Computed values

CsTlCl3 (#225), +1% uniaxial strain along [110] by LDA → strain energy Es 0.127 meV per atom, uniaxial normal stress (compression negative) 0.120 GPa
YScB2O6 (R-3), +3% biaxial strain in the (0001) plane by LDA → electron effective mass m* 1.34 m_e
LaLuV2O8 (#119) by PBE → theoretical direct band gap 2.893 eV
V2FeAu (P4/mmm) by PET-OMat-S (machine-learned potential) → average volume per atom 14.0 Å³ per atom
Ru4Ni4Ge3Si5 (Pm) by PBEsol → DOS within ~0.4 eV of EF 0.333 states/eV per atom
PbCl2-type BaI2, +2.25% uniaxial strain along [100] by PBE → wavenumber of the lowest-lying optical phonon at the Brillouin zone centre (negative if imaginary) 15.43 cm^-1, one-third of the trace of the high-frequency dielectric tensor 4.199
CoAuNi2Si4 (#6) by PBEsol → average volume per atom 12.8 Å³ per atom
ordered AlP0.875As0.125 (#25) by PBE0@PBE → theoretical electronic band gap 2.87 eV
MgZnSe2 (Cm), -1.6% biaxial strain in the (100) plane by r²SCAN → largest Zn–ligand distance in the first coordination shell 2.471 angstrom, (100) out-of-plane strain 1.530 %
ordered LaNiGa1.5Al0.5 (#38), +3% biaxial strain in the (010) plane, other dimensions held by r2SCAN+rVV10 → DOS within ~0.2 eV of EF 0.646 states/eV per atom, strain energy Es 22.30 meV per atom, mean biaxial stress (tension positive) 5.819 GPa
Zr2TiSiO8 (I-4) by MACE-MPA-0+D3(BJ) (machine-learned potential) → wavenumber of the lowest-lying optical phonon at the Brillouin zone centre (negative if imaginary) 118.9 cm^-1
ZrTiSe4 (I-4m2) by LDA → average volume per atom 22.8 Å³ per atom [experiment: ZrTiSe4 (P2/m): volume 23.13 Å³/atom (diffraction)]
Ba2SnPbO6 (#123), -3% biaxial strain in the (100) plane by PBE → theoretical electronic band gap 0.00 eV
NaCuClI (#123) by PBEsol → average volume per atom 23.1 Å³ per atom
chalcopyrite CuAlS2 by PBE → crystal density 3.419 g cm⁻³, mean distance to the closest neighbouring atom 2.291 angstrom, unit cell dimension a 5.337 angstrom, cell length c 10.55 angstrom, mean distance between the sulfur site and the 4 closest atoms 2.302 angstrom [experiment: density 3.47 g/cm³ (chalcopyrite), a = 5.323 Å]
cubic BaRuO3 by PET-OMat-S (machine-learned potential) → average volume per atom 13.3 Å³ per atom [experiment: BaRuO3 (R-3m): volume 13.78 Å³/atom (diffraction)]